formula; symmetry; system; method; result; experiment
GaHfIrOs; F-43m; -; r²SCAN+rVV10; V/N 15 A^3/atom; -
β-Mn-type Al2CMo3; -; -; r2SCAN; E_f -0.2 eV atom⁻¹; -
CrGa3Te6; P21/m; -; HSE06+D3; calculated energy band gap 0.1 eV; -
Ba3F4P2; P2/c; -; r2SCAN; "modulus of rigidity 20 GPa; elastic modulus 52 GPa"; -
cubic antimony trioxide; -; NM calculation; r²SCAN+rVV10; V/N 17 A^3/atom; Sb2O3 (Fd-3m): volume = 17.10 Å³/atom (diffraction)
Mo4O14Tc; R-3m; -; r²SCAN+U; E_f -1.9 eV atom⁻¹; -
Co2Hf2Pd13Ti3; P4/mmm; -; r2SCAN; E_f -0.6 eV atom⁻¹; -
Co3MnV2; P-3m1; (10-13) slab; r²SCAN+rVV10; surface energy γ 3.0 J m⁻²; -
Li2SiO3 (lithium metasilicate); Cmc21; (1 0 0) slab; r2SCAN; valence band maximum below the vacuum level 6.2 eV; -
AuBa2F3MnTe2; P-3m1; -; r²SCAN+rVV10; "density 6.11 g/cm3; cohesive energy of the solid 4.56 eV atom⁻¹"; -
Sc2Ta2N; R-3m; -; r2SCAN; V/N 16 A^3/atom; -
Na2CdGeS4; Pc; no spin; r²SCAN+rVV10; E_f -0.9 eV atom⁻¹; -